Calculated properties

LaNi₂AsN (Cmcm, orthorhombic), neutral point defect V_{N}, N-rich
functional: r2SCAN meta-GGA
formation energy before relaxation: 1.56 eV
change in total magnetization: 0.0 Bohr magnetons

chromium(III) telluride (P3̄1c, trigonal), (101̄1) slab, top layer Te, then Cr
functional: r2SCAN meta-GGA
WF: 5.2 eV

Fe8Al (I4/mmm), (110) surface, ending in Fe2Al over 3 Fe and, on the other side, ending in 3 Fe over 3 Fe
functional: r2SCAN meta-GGA
surface energy averaged over both terminations: 2.27 J m-2
mean direction-averaged surface stress (tensile positive): 1.7 N/m

silver hollandite (AgMn₄O₈), (110) slab, top layer O, then Mn
functional: r2SCAN meta-GGA
WF: 6.9 eV

Ba₃Ir(CN)₃ (P6₃/m, hexagonal), (101̄0) slab, top layer N, then Ba, from the bulk band edges
functional: HSE06 hybrid DFT
ionization potential: 2.2 eV

SrIn₂Se₄ (Fddd, orthorhombic), (010) slab, top layer half a plane of Sr, then Se, In₂Se₂, Se, Sr and Se, from the bulk band edges
functional: HSE06 hybrid DFT
ionization potential: 5.0 eV

Heusler Rh₂CuSn, (110) slab, top layer Rh₂CuSn, then Rh₂CuSn
functional: r2SCAN meta-GGA
directionally averaged tensile surface stress: 3.0 N/m

InAlN2 (Pna21), (110) surface, ending in InN over InN, from the bulk band edges
functional: r2SCAN meta-GGA
ionization potential: 5.7 eV

Sc2RuZn3 (R-3m), (01-12) surface, ending in Sc over RuZn
functional: r2SCAN meta-GGA
WF: 3.2 eV

K₃Ho(PO₄)₂ (P2₁/m, monoclinic), (001) slab, top layer O, then K
functional: r2SCAN meta-GGA
out-of-plane displacement of outer oxygen atoms (positive away from the slab centre): 0.13 Å

Sr₃Te₂Se (P3̄m1, trigonal), (101̄1) slab, top layer half a plane of Sr, then Te, Sr and Se
functional: r2SCAN+rVV10
E_surf: 0.7 J m-2

Ba2CoUO6 (Fm-3m), (111) surface, ending in half a plane of Co over BaO3
functional: r2SCAN+U
directionally averaged tensile surface stress: -1.0 N/m

BaHf₂F₁₁ (Ibam, orthorhombic), (001) slab, top layer half a plane of F, then 2 F and Hf₂F₃ and, on the other side, top layer half a plane of F, then Ba
functional: r2SCAN meta-GGA
remark: The work function lies outside the usual range, so it may be wrong
surface energy averaged over both terminations: 0.27 J m-2
mean direction-averaged surface stress (tensile positive): 0.3 N/m

AuSn₂ (Pbca, orthorhombic), (001) slab, top layer Sn, then Au
functional: r2SCAN meta-GGA
E_surf: 0.6 J m-2

Sr₂Co₂O₅ (Cc, monoclinic)
functional: r2SCAN meta-GGA
cell volume per atom: 13 Å^3/atom
experiment: Sr2Co2O5 (Ima2): volume 13.36 Å³/atom (diffraction)

Mg2CdZnS4 (I-42m), (101) surface, ending in half a plane of S over Cd, from the bulk band edges
functional: r2SCAN meta-GGA
conduction band minimum below the vacuum level: 3.2 eV

Sc₂HfAlC (P4/mmm, tetragonal), (101) slab, top layer half a plane of ScHf, then ScAlC
functional: r2SCAN meta-GGA
E_surf: 2.3 J m-2

Sr₁₃Rh₂ (P1̄, triclinic), (103̄) slab, top layer Sr, then Sr₁₁Rh₂
functional: r2SCAN meta-GGA
E_surf: 0.4 J m-2

GaAl₃O₆ (R3̄, rhombohedral), (0001) slab, top layer Ga, then 3 O, from the bulk band edges
functional: HSE06 hybrid DFT
conduction band minimum below the vacuum level: 0.3 eV

NaCrSi₂O₆ (C2/c, monoclinic), (111̄) slab, top layer NaO, then SiO
functional: r2SCAN+U
occupied surface-state energy referenced to the valence band top: 0.96 eV
empty surface state depth below EC: 1.15 eV
directionally averaged tensile surface stress: 0.0 N/m

orthorhombic gallium ferrite, (010) slab, top layer O, then half a plane of O and Fe, from the bulk band edges
functional: HSE06 hybrid DFT
ionization potential: 8.2 eV

BaMgH₄ (Cmcm, orthorhombic), (010) slab, top layer 2 H, then Ba
functional: r2SCAN meta-GGA
out-of-plane displacement of outer hydrogen atoms (positive away from the slab centre): -0.04 Å

Cu₃PSe₃S (Cm, monoclinic), point defect Cuᵢ, growth conditions giving the lowest defect formation energy
functional: r2SCAN with HSE06 band edges
formation energy (charge +1, Fermi level at VBM): 0.78 eV
formation energy (charge 0, Fermi level at VBM): 1.69 eV
formation energy (charge -1, Fermi level at VBM): 3.09 eV

Ni₅Ge (C2/m, monoclinic), (100) slab, top layer half a plane of NiGe, then 2 Ni
functional: r2SCAN meta-GGA
directionally averaged tensile surface stress: 2.9 N/m

CuAu-I InAlAs₂, (100) slab, top layer InAs, then AlAs, from the bulk band edges
functional: r2SCAN+rVV10
ionization potential: 5.2 eV

ScCoGa₂ (Cmcm, orthorhombic), (001) slab, top layer Ga, then ScCo
functional: r2SCAN meta-GGA
out-of-plane displacement of outer gallium atoms (positive away from the slab centre): -0.03 Å

Y2O2(O2) (C2/m), N on O's site, site 4i at 0.41 0 0.56
functional: r2SCAN with HSE06 band edges
zero-phonon line energy E_ZPL for capture of an electron by the defect with charge 0: 3.07 eV
relaxation energy E_rel (electron capture, initial charge 0): 1.13 eV
average phonon energy ⟨ħω⟩ for electron trapping at a defect of charge 0: 84 meV
HR factor S, lower limit (e⁻ capture, charge state 0): 13.4
classical nonradiative multiphonon (NMP) barrier for electron capture in charge state 0: 0.83 eV
PL band maximum ħω_max for radiative capture of a CBM electron in charge state 0: 1.94 eV

Y₆MoO₁₂ (R3̄, rhombohedral), point defect Yᵢ
functional: r2SCAN with HSE06 band edges
remark: further charges may be stable
N_unpaired (q = +3): 0.00
N_unpaired (q = +2): 1
N_unpaired (q = +1): 0.00

Ag2BiSbS4 (Imma)
functional: r2SCAN meta-GGA
NN Ag–S separation: 2.76 Å
NN Sb–S separation: 2.78 Å
NN Bi–S separation: 2.83 Å

Rb3Sb2Br9 (P21/c), Br vacancy, site 4e at 0.18 0.7 0.61
functional: DD-RSH-CAM
trap level Et − Ev (0/+1): 2.08 eV
trap depth Ec − Et (0/+1): 1.51 eV
trap level Et − Ev (−1/0): 2.46 eV
trap depth Ec − Et (−1/0): 1.14 eV

neodymium orthoborate (Pnma, orthorhombic), (001) slab, top layer O, then Nd
functional: r2SCAN meta-GGA
out-of-plane displacement of outer oxygen atoms (positive away from the slab centre): 0.06 Å

Hf₂TiPd₄As₄ (Pm, monoclinic), (100) slab, top layer half a plane of Ti, then Pd
functional: r2SCAN meta-GGA
surface energy averaged over both terminations: 1.06 J m-2
mean direction-averaged surface stress (tensile positive): -0.6 N/m